First-principles data

formula & space group & case & experiment & functional & remark & energy of formation [eV per atom] \\
\hline
CuInSSe & P3m1, trigonal & - & - & WC & doubtful: it includes the strain energy of another functional's geometry & -0.34 \\
titanium gallium oxide TiGa$_{3}$O$_{6}$ & R3, rhombohedral & - & - & DFT (PBEsol) & - & -2.15 \\
Co$_{3}$Pt$_{2}$Ni$_{2}$ intermetallic & I4/mmm, tetragonal & - & - & PET-OMat-S (machine-learned potential) & - & -0.03 \\
Ti$_{3}$GeO$_{8}$ & Immm, orthorhombic & - & - & DFT (PBE) & - & -2.66 \\
ordered Ba$_{0.5}$Sr$_{0.5}$ & Cmmm, orthorhombic & - & - & DFT (PBEsol) & - & 0.00 \\
ordered Ga$_{0.5}$Al$_{0.5}$Sb$_{0.25}$As$_{0.75}$ & R3m, rhombohedral & - & - & DFT (PBEsol) & - & -0.27 \\
ordered Sn$_{0.25}$Si$_{0.25}$Ge$_{0.5}$ & R3m, rhombohedral & - & - & DFT-LDA & doubtful: it includes the strain energy of another functional's geometry & 0.09 \\
ordered Sn$_{0.25}$Si$_{0.5}$Ge$_{0.25}$O$_{2}$ & C2, monoclinic & - & - & PW91 & - & -2.05 \\
TaW$_{3}$Mo$_{2}$ intermetallic & Cm, monoclinic & - & - & r²SCAN+rVV10 & doubtful: it includes the strain energy of another functional's geometry & -0.07 \\
1T-HfS$_{2}$ & P-3m1, trigonal & 2D slab, 1 layer thick & - & LAK & doubtful: it includes the strain energy of another functional's geometry & -1.82 \\
MnP-type PtGe & Pnma & - & formation enthalpy -91 kJ/mol (by direct synthesis calorimetry) & DFT (PBEsol) & - & -0.52 \\
SiO$_{2}$ & P6$_{3}$22, hexagonal & - & SiO2 (low quartz (α), P3121): formation enthalpy -910.7 kJ/mol (298 K) & r2SCAN meta-GGA & - & -3.01 \\
scandium vanadium silicide ScVSi$_{2}$ & Pmn2$_{1}$, orthorhombic & - & - & optB88-vdW & doubtful: it includes the strain energy of another functional's geometry & -0.54 \\
NaCl-type YSb & - & - & formation enthalpy -53 kcal/mol (NaCl type) & SevenNet-0 (machine-learned potential) & - & -1.18 \\
Li$_{4}$Mn$_{3}$FeAs$_{4}$O$_{16}$ & Pm, monoclinic & - & - & r2SCAN meta-GGA & not the ground state & -1.81 \\
iron cobalt nickel boride FeCo$_{2}$NiB$_{2}$ & Cm, monoclinic & - & - & DFT-LDA & doubtful: it includes the strain energy of another functional's geometry & -0.28 \\
Cd$_{3}$SeTe$_{2}$ & Cm, monoclinic & - & - & DFT (PBE) & - & -0.50 \\
Ca2PbO4 & Pbam & - & - & MS2 & doubtful: it includes the strain energy of another functional's geometry & -2.34 \\
yttrium niobium oxide YNbO$_{4}$ & P2/c, monoclinic & - & - & DFT (PBE) & doubtful: it includes the strain energy of another functional's geometry & -3.15 \\
ordered CdZnSi$_{0.5}$Ge$_{0.5}$S$_{4}$ & C2/m, monoclinic & - & - & PBEsol+D3 & - & -0.71 \\
Na2VBiO6 & R3 & - & - & revPBE & - & -1.57 \\
cesium tin lead chloride Cs$_{4}$SnPbCl$_{12}$ & P4/mmm, tetragonal & - & - & r2SCAN meta-GGA & doubtful: it includes the strain energy of another functional's geometry & -1.69 \\
CoRuAl$_{2}$ intermetallic & P4/mmm, tetragonal & - & - & PW91 & doubtful: it includes the strain energy of another functional's geometry & -0.60 \\
AuGaGeSe$_{4}$ & I-4, tetragonal & - & - & PBE+D3(BJ) & doubtful: it includes the strain energy of another functional's geometry & -0.28 \\
Cd2TiSnO6 & R3 & - & - & BLYP & - & -2.01 \\
Pt3CoSi4 & Cmc21 & - & - & PET-OMat-S (machine-learned potential) & - & -0.64 \\
ordered Sb$_{2}$Se$_{1.5}$Te$_{1.25}$S$_{0.25}$ & - & 2D slab & - & PET-OMat-S (machine-learned potential) & - & -0.18 \\
NaBi & P4/mmm & - & formation enthalpy -15.6 kcal/mol, or -0.338 eV/atom (298 K) & SevenNet-l3i5 (machine-learned potential) & - & -0.31 \\
ordered Hf$_{0.5}$Ti$_{0.5}$O$_{2}$ & I-4m2, tetragonal & - & HfTiO4 (orthorhombic alpha-PbO2 type, disordered, Pbcn): formation enthalpy -2034 kJ/mol (powder, 298 K, oxide-melt solution calorimetry with tabulated oxide enthalpies) & DFT-LDA & doubtful: it includes the strain energy of another functional's geometry & -3.57 \\
Al$_{3}$BN$_{4}$ & - & 2D slab & - & PBE+D3(BJ) & doubtful: it includes the strain energy of another functional's geometry & -0.72 \\
CsRbGeF$_{6}$ & F-43m, cubic & - & - & SevenNet-0 (machine-learned potential) & - & -2.74 \\
La3GaBr3 & Pm-3m & - & - & DFT (PBEsol) & - & -1.51 \\